Computed values

Within HSE06@PBE, Be2YN2Cl in P-6m2 (-0.8% biaxial strain in the (0001) plane) is found to have a calculated smallest direct gap of 2.880 eV.
Within HSE06, InSc3Al2N6 in P3m1 (on the lattice of InGa3Al2N6) is found to have a calculated smallest direct gap of 3.144 eV.
Within revPBE, a freestanding sheet of CdBrI (-0.8% biaxial strain in its plane) is found to have a calculated smallest direct gap of 2.761 eV.
Within GW (G0W0 from PBE), ordered MgSe0.25Te0.75 in P3m1 is found to have a calculated smallest direct gap of 3.153 eV.
Within mBJ, indium orthoarsenate in P3121 is found to have a calculated smallest direct gap of 4.942 eV.
CsAuO in Cmcm was studied in r2SCAN, where its calculated smallest direct gap equals 1.838 eV.
In the lab, CdO (Fm-3m) shows a smallest direct gap of 2.35 eV (295 K). cadmium monoxide in F-43m was studied in r2SCAN (remark: doubtful: the gap is so narrow that the bands may be crossed or inverted), where its calculated smallest direct gap equals 0.020 eV.
Within HSE06@PBE, InGa3Se3S in P3m1 (-2.4% biaxial strain in the (0001) plane) is found to have a calculated smallest direct gap of 2.064 eV.
LaScGa2O6 in I-42m was studied in PBEsol, where its calculated smallest direct gap equals 3.198 eV.
ordered Ge0.5Si0.5O2 in Cmmm (+2.4% uniaxial strain along [100], other dimensions held) was studied in r2SCAN, where its calculated smallest direct gap equals 3.817 eV.
β-trigermanium tetranitride was studied in HSE06@PBE, where its calculated smallest direct gap equals 3.599 eV.
Within PBE0@PBE, ordered SrHf0.5Zr0.5O3 in P4/mmm is found to have a calculated smallest direct gap of 6.393 eV.
SrAl2ZrO6 in P4/mmm (at 9 GPa) was studied in PBE, where its calculated smallest direct gap equals 2.398 eV.
Within HSE06@PBE, GaBP2 in P3m1 (-1% uniaxial strain along [0001]) is found to have a calculated smallest direct gap of 1.700 eV.
Within LDA, HfSnS4 in P-3m1 (on the lattice of HfSnSe4) is found to have a calculated smallest direct gap of 1.638 eV.
Within GLLB-SC, As2STe2 in R3m (on the lattice of Sb2STe2) is found to have a calculated smallest direct gap of 0.956 eV.
Within HSE06+D3(BJ), rubidium auride in Pm-3m is found to have a calculated smallest direct gap of 1.672 eV.
Experiment gives unstrained RbF (cubic NaCl, Fm-3m) a band gap of 10.0 eV. rubidium fluoride in Fm-3m (on the lattice of CsF) was studied in HSE06@PBE, where its calculated smallest direct gap equals 6.842 eV.
Within PBEsol, La3YO6 in Cm (+1% biaxial strain in the (001) plane) is found to have a calculated smallest direct gap of 3.909 eV.
Experiment gives BN (hexagonal layered, P63/mmc) a smallest direct gap of 6.36 eV (film, 300 K, photocurrent excitation spectroscopy). hexagonal boron nitride (at 1 GPa) was studied in GFN1-xTB (tight binding), where its calculated smallest direct gap equals 3.063 eV.
Within HSE06@PBE, disilver carbonate in C2/m is found to have a calculated smallest direct gap of 2.006 eV.
Experiment gives SrTiO3 (perovskite, Pm-3m) a smallest direct gap of 3.75 eV (ellipsometry). Within HSEsol, strontium titanium trioxide in P4mm is found to have a calculated smallest direct gap of 3.643 eV.
Within r2SCAN, Sr3ZrHf2O9 in P4/mmm (-2.25% biaxial strain in the (110) plane, other dimensions held) is found to have a calculated smallest direct gap of 4.343 eV.
Experiment gives AgCl (Fm-3m) a smallest direct gap of 5.15 eV. rock-salt AgCl in Fm-3m was studied in AM05, where its calculated smallest direct gap equals 3.038 eV.
Within rSCAN, WTeMoO9 in Amm2 is found to have a calculated smallest direct gap of 1.511 eV.
Measurements on Ga0.5Al1.5O3 (alloy, R-3c) find a band gap of 7.88 eV (film, XPS energy-loss onset). ordered Ga0.5Al1.5O3 in R-3 was studied in HSE06@PBE, where its calculated smallest direct gap equals 6.598 eV.
YAlN2 in I41/amd was studied in LDA (VWN), where its calculated smallest direct gap equals 1.043 eV.
Within GW (G0W0 from PBEsol), ordered InSe0.5S0.5 in P-6m2 is found to have a calculated smallest direct gap of 0.996 eV.
Within r2SCAN, ordered Cs0.5K0.5Br in R-3m (at 2 GPa) is found to have a calculated smallest direct gap of 5.292 eV.
Within revPBE, a freestanding sheet of ordered PbS0.5Se0.5 (+0.5% biaxial strain in its plane) is found to have a calculated smallest direct gap of 1.535 eV.
When Si (Fd-3m) is measured, the smallest direct gap is 3.45 eV (low temperature). Within AM05, elemental silicon-I is found to have a calculated smallest direct gap of 2.507 eV.
Ba2TiSnO6 in Amm2 was studied in HSEsol, where its calculated smallest direct gap equals 4.132 eV.